Simulation summary

According to PET-OMat-S (machine-learned potential), GaHg2NaS4 (I-42m, #121) (on the lattice of AgHg2GaS4) (remark: without LO-TO splitting) has a maximum zone-center phonon frequency (no LO-TO splitting) of 331 1/cm.
According to PET-OMat-S (machine-learned potential), RhCoNb10 (C2/m, #12) (+3% biaxial strain in the (100) plane, other dimensions held) (remark: without LO-TO splitting) has a maximum zone-center phonon frequency (no LO-TO splitting) of 214 1/cm.
At the HSE06 level, AlCuPt (P-3m1, #164) (remark: without LO-TO splitting) shows a maximum zone-center phonon frequency (no LO-TO splitting) of 302 1/cm.
At the SCAN level, CdSr (Pm-3m, #221) (remark: without LO-TO splitting) shows a maximum zone-center phonon frequency (no LO-TO splitting) of 76 1/cm.
According to PET-OMat-S (machine-learned potential), Sc3IrGaAl2Ge2 (Amm2) (remark: without LO-TO splitting) has a maximum zone-center phonon frequency (no LO-TO splitting) of 357 1/cm.
According to PBEsol, Lu4Ba3O9 (R-3, #148) (remark: without LO-TO splitting) has a maximum zone-center phonon frequency (no LO-TO splitting) of 690 1/cm.
According to PBEsol, GeO2 (P1, #1) (remark: without LO-TO splitting) has a maximum zone-center phonon frequency (no LO-TO splitting) of 962 1/cm. Experimentally, GeO2 (rutile, P42/mnm) has a highest zone-centre phonon of 870 cm⁻¹ (single crystal, B2g, Raman).
At the PBEsol level, TlBiS2 (R-3m) (at 2 GPa) (remark: without LO-TO splitting) shows a maximum zone-center phonon frequency (no LO-TO splitting) of 243 1/cm.
At the GFN1-xTB (tight binding) level, Pt2TiS2Se4 (P3m1, #156) (at 2 GPa) (remark: doubtful: it relaxed to a cell whose proportions differ from the given one's by over 8%; without LO-TO splitting) shows a maximum zone-center phonon frequency (no LO-TO splitting) of 277 1/cm.
At the r2SCAN level, monoclinic BiBaO3 (C2/m, #12) (-2% biaxial strain in the (001) plane) (remark: without LO-TO splitting) shows a maximum zone-center phonon frequency (no LO-TO splitting) of 538 1/cm. Measurements on unstrained BiBaO3 (monoclinic distorted perovskite, C2/m) find a highest zone-centre phonon of 570 cm⁻¹ (Raman scattering).
At the PBEsol level, AlVC2 (P3m1, #156) (remark: without LO-TO splitting) shows a maximum zone-center phonon frequency (no LO-TO splitting) of 704 1/cm.
According to HSE06, CrTi2N (R-3m, #166) (on the lattice of Zr2CrN) (remark: without LO-TO splitting) has a maximum zone-center phonon frequency (no LO-TO splitting) of 454 1/cm.